| formula | space group | system | method | remark | result | experiment |
|---|---|---|---|---|---|---|
| TeSe₃(02-21) slab | P3₁21 | - | r2SCAN+rVV10 | - | surface energy per unit area 0.2 J/m2 | - |
| MoFeO₄ | P-1 | - | r2SCAN+U | - | compression modulus 133 GPa | - |
| Zn₄Cu₂Ni₁₀N₃(001) slab | I4/mmm | - | the study of adsorption in HSE06 (starting from r2SCAN's structures) | - | nitrogen adsorption energy calculated with the HSE06 hybrid functional 0.57 eV; oxygen adsorption energy calculated with the HSE06 hybrid functional 0.47 eV; E_ads(N) − E_ads(O) (HSE06) 0.10 eV | - |
| Ti₆Al₄Na₂RbN₁₃ | P-3m1 | - | r2SCAN+rVV10 | - | modulus of rigidity (G) 101 GPa; modulus of elasticity 254 GPa | - |
| YSn2Ge | Cmcm | - | r2SCAN meta-GGA | - | compression modulus 69 GPa | - |
| SnZnK₂O₃ | P2₁3 | - | r2SCAN meta-GGA | - | modulus of rigidity (G) 10 GPa; modulus of elasticity 28 GPa | - |
| LaSr₃H₉ | Pm-3m | - | r2SCAN meta-GGA | - | modulus of rigidity (G) 31 GPa; modulus of elasticity 74 GPa | - |
| chalcopyrite MgSiP2 | I-42d | B on Si's site | the study of a defect (r2SCAN, along one configuration coordinate) | - | full width at half maximum of the defect emission at 300 K 0.34 eV; Huang-Rhys factor of the defect 7.7 | - |
| Sc₁₀C₅Sb₄HF | P-3m1 | - | r2SCAN meta-GGA | - | modulus of rigidity (G) 64 GPa; modulus of elasticity 160 GPa | - |
| WMg₃O₆ | R3 | - | HSE06 hybrid DFT | - | total (electronic + ionic) dielectric constant 16 | - |
| Re₃WC₂ | P-6m2 | - | r2SCAN meta-GGA | - | V/N 12 Å³/atom | - |
| Be8Se9 | C2 | - | r2SCAN+rVV10, with faces that a learned potential relaxed and DFT didn't | - | formation energy of a 5 nm nanoparticle from MLIP-relaxed slabs (no DFT relaxation) -0.771 eV atom⁻¹ | - |
| K2In2GeSe6 | Cc | - | HSE06 hybrid DFT | - | calculated energy band gap 2.1 eV | - |
| SnPbK₂IBrCl₄(1-12) slab | P-1 | - | r2SCAN+rVV10 | - | surface energy per unit area 0.2 J/m2 | - |
| Au₂Ti₃N₂(0001) slab | R-3m | - | r2SCAN meta-GGA | on (0001), O next to Au, H to Au and Ti | r²SCAN co-adsorption energy of adjacent H₂O fragments 0.90 eV | - |
| GeAs | C2/m | - | r2SCANh | - | calculated direct band gap 1.55 eV; bandgap calculated with spin–orbit coupling (SOC) 1.54 eV; ρ 4.84 g cm⁻³; energy relative to competing phases 14 meV per atom | GeAs (monoclinic layered, C2/m): band gap 0.8 eV (single crystal, 77 K, scanning tunnelling spectroscopy); GeAs (tetragonal high-pressure phase (distorted NaCl), quenched, I4mm): density 6.1 g/cm³ (X-ray density) |
| AlFe₄Si | P3m1 | - | a search for other structures (r2SCAN, from learned potentials' guesses) | - | energy difference E(lowest other structure found) − E(crystal) -50 meV per atom | - |
| Zn6As3Br2Cl | Pbam | - | r2SCAN+rVV10 | - | net spin moment 0.0 Bohr magnetons per atom | - |
| Bi₁₅Ni₂₆S₁₆(001) slab | Pm | - | r2SCAN meta-GGA | on the Ni5S8 side of (001), nearest to Ni | r2SCAN activation energy for H₂ dissociation from the gas phase 0.13 eV; r2SCAN saddle-point energy for H₂ dissociation 0.13 eV | - |
| Ta₄AlS₈ | R3m | - | r2SCAN meta-GGA | - | formation energy from the elements -1.2 eV atom⁻¹ | - |
| CuAg₂PO₄ | P1 | - | r2SCAN meta-GGA | - | ε∞ (r2SCAN) 4.82 | - |
| MgCaCl₄ | P2/m | - | r2SCAN+rVV10 | - | modulus of rigidity (G) 19 GPa; modulus of elasticity 47 GPa | - |
| Sn₃LiNaO₇ | P-1 | - | HSE06 hybrid DFT | - | calculated direct band gap 4.08 eV | - |
| CuLi₂SbS₄ | I-42m | - | r2SCAN+rVV10 | - | formation energy from the elements -0.7 eV atom⁻¹ | - |
| Nb₂SiBAs₂(001) slab | P-4m2 | - | r2SCAN meta-GGA | - | E_vac − EF 5.3 eV | - |
| HfScLi₂N₃ | P2₁/c | - | r2SCAN meta-GGA | - | modulus of rigidity (G) 133 GPa; modulus of elasticity 312 GPa | - |
| AlBeYO₄ | Pnma | - | r2SCAN meta-GGA | - | V/N 10 Å³/atom | - |
| Ti2Au4N | P-3m1 | no spin | r2SCAN meta-GGA | - | V/N 15 Å³/atom | - |
| HfTi2Fe6Si3 | Immm | - | HSE06 hybrid DFT | - | calculated direct band gap 2.07 eV; bandgap calculated with spin–orbit coupling (SOC) 2.00 eV | - |
| Sc₈YCa₃O₁₆ | Pm | - | r2SCAN meta-GGA | - | compression modulus 162 GPa | - |
| Al₂OsRuSi | I4mm | - | r2SCAN meta-GGA | - | V/N 13 Å³/atom | - |
| Al₂Ba₂S₅ | C2/c | Fe_Al | derived from HSE06, and from the study of a defect (r2SCAN, against HSE06's band edges) | - | depth of the Fe acceptor level from the nearest band edge 2.06 eV | - |